DFT results

Formula & Symmetry & Case & Theory & Remark & Result & measured \\
\hline
CsCl-type CoSi & Pm-3m, no. 221 & +1% uniaxial deformation along [001], cell otherwise fixed & PBEsol & without LO-TO splitting & highest-frequency Γ mode without LO–TO splitting 278 cm⁻¹ & unstrained CoSi (P213): highest zone-centre phonon 420 cm⁻¹ (single crystal, infrared reflectivity) \\
Al₂Si₂TeS & P2/m, no. 10 & - & RS-DDH & - & calculated band gap 1.67 eV & - \\
Pt8NiPd & P4/m & - & rev-vdW-DF2 & - & net magnetic moment μ 0.15 Bohr magnetons per atom & - \\
CaY2SnO6 & R3 & +4.5% biaxial strain in the (10-10) plane, other dimensions held & MACE-MPA-0 (machine-learned potential) & - & E_strain 44.53 meV/atom; average in-plane stress (tensile positive) 10.01 GPa & - \\
VMn₂ & I4/mmm, no. 139 & - & HSE12+SOC & - & calculated band gap 0.00 eV & - \\
Heusler TiCo2Al & Fm-3m & -1% uniaxial strain along [110] & SevenNet-l3i5 (machine-learned potential) & - & lowest optical-branch frequency at the BZ center (negative for an imaginary mode) 148.9 cm⁻¹ & - \\
Ge₅S₄Te & R-3m, no. 166 & - & PET-OMat-S (machine-learned potential) & - & K0 57 GPa & - \\
CdCN₂ & R-3m, no. 166 & -0.75% uniaxial deformation along [11-20] & optB86b-vdW & - & E_strain 0.260 meV/atom; uniaxial stress (+ tensile, − compressive) -0.600 GPa & - \\
TiTaSi & I4/mmm, no. 139 & - & PBEsol & doubtful: it relaxed to a cell whose proportions differ from the given one's by over 8% & cell volume per atom 16.2 Å3/atom & - \\
Mg₃ZnSTe₃ & R3m, no. 160 & - & r2SCAN+D3(BJ)-ATM & - & lowest optical-branch frequency at the BZ center (negative for an imaginary mode) 60.13 cm⁻¹; orientationally averaged electronic relative permittivity εr,∞ 5.326; zero-frequency electronic refractive index (directional average) 2.308; birefringence (ne − no) -0.037 & - \\
Co₃Al & Fm-3m, no. 225 & - & HSE06 & doubtful & cell volume per atom 11.9 Å3/atom & - \\
MnNi₇ & Fm-3m, no. 225 & - & OFR2 & - & net magnetic moment μ 0.99 Bohr magnetons per atom & - \\
LaY2LuO6 & P3m1 & - & r²SCAN & doubtful & average electron effective mass 1.74 m_0 & - \\
AgInTe2 & P-4m2 & - & PBEsol & - & formation energy from the elements -0.21 eV per atom & AgInTe2 (I-42d): formation enthalpy -0.2982 eV/atom (powder, 298 K, solid-state EMF at 420-489 K) \\
HfAuAg & I4mm, no. 107 & - & PBEsol & without LO-TO splitting & highest-frequency Γ mode without LO–TO splitting 170 cm⁻¹ & - \\
InGaAsBi & P3m1, no. 156 & with the lattice vectors of InGaPBi & PET-OMAD-S (machine-learned potential) & - & lowest optical-branch frequency at the BZ center (negative for an imaginary mode) 25.67 cm⁻¹ & - \\
TiNbCN & Pmm2 & - & r²SCAN & - & formation energy from the elements -0.82 eV per atom & - \\
KBiIn2I5Cl & P1 & - & r²SCAN & doubtful & average electron effective mass 1.36 m_0 & - \\
RbAuF₆ & R-3m, no. 166 & with the lattice vectors of CsAuF₆ & PET-MAD-S 1.6 (machine-learned potential) & - & lowest optical-branch frequency at the BZ center (negative for an imaginary mode) -58.55 cm⁻¹ & - \\
1T-SnSe2 & P-3m1 & - & rVV10 & without LO-TO splitting & highest-frequency Γ mode without LO–TO splitting 221 cm⁻¹ & - \\
CrB-type YGe & - & -2.4% uniaxial deformation along [100] & r²SCAN & doubtful & E_strain 5.027 meV/atom & - \\
Cu₂GeSSe₂ & Cmc2₁, no. 36 & - & PBEsol & - & lowest optical-branch frequency at the BZ center (negative for an imaginary mode) 50.34 cm⁻¹; average lattice thermal conductivity at room temperature 6.066 W/mK; mean phonon thermal conductivity κph at room temperature, excluding phonon-isotope scattering 6.141 W/mK & - \\
Cu₂ZnBr₄ & I-42m, no. 121 & - & r2SCAN+D3(BJ) & - & lowest optical-branch frequency at the BZ center (negative for an imaginary mode) 51.45 cm⁻¹; orientationally averaged electronic relative permittivity εr,∞ 4.278; zero-frequency electronic refractive index (directional average) 2.068 & - \\
Eu₃Sn₂Se₂Te₃ & R3m, no. 160 & - & HSE06 & - & net magnetic moment μ 2.10 Bohr magnetons per atom & - \\